Calculated properties

AuIn2 (I4/mmm) (lattice fixed to that of CuIn2) was studied in RPBE, where its electronic density of states near the Fermi level (within about 0.2 eV) equals 0.375 states/eV per atom and its ⟨v_F⟩ equals 12.38 10⁵ m/s.
Within DFT-r2SCAN, TaW2MoP4 (Amm2) is found to have a formation energy from the elements of -0.64 eV per atom.
Within DFT-r2SCAN, an ultrathin sheet of GaSbSeTe2 is found to have a computed energy gap of 0.00 eV.
MnFe2Pd4Pt5 (Pmm2) (lattice fixed to that of MnFe2Pd4Ni5) was studied in DFT-PBEsol, where its electronic density of states near the Fermi level (within about 0.4 eV) equals 0.928 states/eV per atom, its spin polarization near the Fermi level equals -18.86 % and its maximum local spin moment equals 3.408 Bohr magnetons.
Within DFT-PBE, BaSr2MgGe2O8 (P-3m1) is found to have a computed energy gap of 3.75 eV.
ScAlO3 (C2/m) was studied in PET-OMAD-S (machine-learned potential), where its cell volume per atom equals 10.3 Å3/atom. As measured, ScAlO3 (Pnma) has a volume of 9.30 Å³/atom (293 K, diffraction).
Within DFT-PBEsol, monoclinic ZrO2 (P2_1/c) (+1.6% (010) biaxial strain, out-of-plane dimension fixed) (remark: doubtful) is found to have a hole eff. mass (directional harmonic avg.) of 2.539 m₀.
FeS (P4/nmm) (+1.6% (001) biaxial strain, out-of-plane dimension fixed) was studied in PBE+D3(BJ), where its electronic density of states near the Fermi level (within about 0.2 eV) equals 0.532 states/eV per atom, its ⟨v_F⟩ equals 2.973 10⁵ m/s, its elastic strain energy equals 5.628 meV per atom and its mean in-plane normal stress in the tension-positive convention equals 4.020 GPa.
Within DFT-PBEsol, ordered Mg0.5Cd0.5TiO3 (R3) (under uniaxial strain of -1.2% in the [1-100] direction) is found to have a computed energy gap of 3.10 eV.
ordered Cd0.2Zn0.8Te (I-4m2) (under 6 GPa pressure) was studied in bond-order (force field), where its cell volume per atom equals 26.1 Å3/atom.
Within DFT-PBE, NdFeC2 (P4_1) is found to have a length of lattice vector a of 3.805 Å and a c-axis length of 14.54 Å.
Within DFT-r2SCAN, Al8P2As3Sb3 (P3m1) (-1.2% uniaxial strain along [0001]) is found to have an elastic strain energy of 1.552 meV per atom and a uniaxial stress σ (positive in tension) of -1.673 GPa.
SnSi2 (I-4m2) (-1.5% (001) biaxial strain) was studied in DFT-PBEsol, where its lattice strain perpendicular to the (001) planes equals 1.302 %.
AgAu4In (P-6m2) was studied in DFT-PBE, where its electronic density of states near the Fermi level (within about 0.2 eV) equals 0.282 states/eV per atom.
Within MACE-MPA-0 (machine-learned potential), Sc2GeSiO7 (Cm) (remark: without LO-TO splitting) is found to have a highest phonon wavenumber at q = 0 (without LO–TO splitting) of 1013 1/cm.
Zn6S2Se3Te (Cm) (-2.4% uniaxial strain along [010]) was studied in DFT-PBEsol, where its cell volume per atom equals 21.9 Å3/atom.
Nb6AlSiC4 (P-6m2) was studied in DFT-PBEsol, where its density equals 7.058 g/cm³, its nearest-neighbor distance averaged over all atoms equals 2.281 Å, its length of lattice vector a equals 3.105 Å, its c-axis length equals 18.62 Å and its mean first-shell distance at the Nb site equals 2.197 Å.
ordered Hf0.25Zr0.75O2 (I-42m) (under uniaxial strain of +1.5% in the [110] direction) was studied in DFT-PBEsol, where its cell volume per atom equals 11.1 Å3/atom.
Within DFT-r2SCAN, HfSnO4 (Pmma) (-4.5% (100) biaxial strain) is found to have a longest Sn–neighbour distance in the first coordination sphere of 2.095 Å and a lattice strain perpendicular to the (100) planes of 3.243 %.
Within PBE+D3(BJ), 1T-TiSe2 (-1.6% (0001) biaxial strain) is found to have a length of lattice vector a of 3.426 Å, a c-axis length of 5.911 Å, a density of 5.689 g/cm³, a nearest-neighbor distance averaged over all atoms of 2.531 Å, a shortest Se–neighbor distance in the first coordination shell of 2.531 Å and a longest Se–neighbour distance in the first coordination sphere of 2.531 Å. In experiments on unstrained TiSe2 (1T, P-3m1), a = 3.537, c = 6.007 Å (powder). In experiments on unstrained TiSe2 (hexagonal, P-3m1), the density is 5.26 g/cm³.
Within DFT-PBE, Y2Al5BN8 (P3m1) is found to have a hole eff. mass (directional harmonic avg.) of 0.908 m₀.
Within rev-vdW-DF2, MoO3 (Cmcm) is found to have a cell volume per atom of 12.7 Å3/atom. Experiment gives MoO3 (Pnma) a volume of 12.69 Å³/atom (diffraction).
ReCoB (Pnma) was studied in DFT-PBE, where its length of lattice vector a equals 5.608 Å, its lattice parameter b equals 3.295 Å and its c-axis length equals 6.486 Å. In the lab, ReCoB (Pnma) shows a = 5.648, b = 3.221, c = 6.554 Å (diffraction, on the paper's own axes).
Within DFT (LDA), ordered HgS0.5Se0.5 (P3m1) is found to have a cell volume per atom of 26.5 Å3/atom.
Ba3FeN3 (P63/m) was studied in DFT-PBEsol, where its length of lattice vector a equals 7.961 Å, its c-axis length equals 5.577 Å, its density equals 5.531 g/cm³, its nearest-neighbor distance averaged over all atoms equals 2.188 Å, its shortest Fe–neighbor distance in the first coordination shell equals 1.722 Å and its longest Fe–neighbour distance in the first coordination sphere equals 1.722 Å.
Within HSEsol, ordered Ga0.75Al0.25As (R3m) is found to have a computed energy gap of 1.50 eV. In experiments on Ga0.75Al0.25As (alloy, F-43m), the band gap is 1.81 eV (film, 300 K, direct, reflectivity).
Within GFN1-xTB (tight binding), AlB7N6P2 (Pm) is found to have a cell volume per atom of 12.0 Å3/atom.
Within DFT (LDA), NbSSe (P-3m1) is found to have an electronic density of states near the Fermi level (within about 0.2 eV) of 0.889 states/eV per atom.
ordered LiTa0.5Nb0.5O3 (R3) (+2.4% (0001) biaxial strain) was studied in DFT-PBE, where its lattice strain perpendicular to the (0001) planes equals -1.246 %.
Within LDA+U, ZnSnO3 (R32) (under 7.5 GPa pressure) is found to have a hole eff. mass (directional harmonic avg.) of 1.703 m₀.
Within DFT (LDA), ordered Ta0.5Nb0.5P (Pmm2) (under uniaxial strain of +0.5% in the [100] direction) is found to have an electronic density of states near the Fermi level (within about 0.2 eV) of 0.192 states/eV per atom, an elastic strain energy of 0.253 meV per atom and a uniaxial stress σ (positive in tension) of 1.128 GPa.
Within MACE-MPA-0 (machine-learned potential), FePt (Pm-3m) (remark: not the ground state) is found to have a formation energy from the elements of -0.07 eV per atom. Experiment gives FePt (P4/mmm) a formation enthalpy of -46 kJ/mol (high-temperature direct synthesis calorimetry).